Computed values

DFT-r2SCAN predicts that LiMgBO3 in C2/c has a volume of 9.4 Å³ per atom.

DFT-r2SCAN gives LiPd2Ag3 in P4/mmm a volume of 15.4 Å³ per atom.

DFT-PBEsol gives Zn8Ga15WO32 in R-3m a volume of 10.5 Å³ per atom.

DFT-r2SCAN predicts that Sc3InO6 in R3 has a volume of 11.9 Å³ per atom.

r2SCANh predicts that B16As8P7N in I-4 has a volume of 12.1 Å³ per atom.

DFT-r2SCAN gives LaMg4Ni in Pmma a volume of 22.8 Å³ per atom.

r2SCAN+D4 gives AuGeSe in Pbcn a volume of 23.2 Å³ per atom.

DFT-HSE06 predicts that WSiO5 in C2/c has a volume of 12.7 Å³ per atom.

r2SCAN+rVV10 gives Ba12Pd5Cu in C2/m a volume of 45.3 Å³ per atom.

r2SCAN+U predicts that SrMn2F6 in Pnma has a volume of 14.4 Å³ per atom.

DFT-HSE06 gives Bi4O7 in P-1 a volume of 15.7 Å³ per atom. In experiments on it, the volume is 15.47 Å³/atom (diffraction).

DFT-r2SCAN gives Ni2SnP in Pnma a volume of 14.5 Å³ per atom.

DFT-PBEsol gives Zr5NiSn3 in P6_3/mcm a volume of 20.4 Å³ per atom.

r2SCAN+rVV10 predicts that Y4BCl5 in C2/m has a volume of 24.1 Å³ per atom.

r2SCAN+rVV10 gives VMo3Sb4O4F36 in P1 a volume of 14.0 Å³ per atom.

DFT-r2SCAN predicts that CaLaPd4Si4 in P4/mmm has a volume of 17.9 Å³ per atom.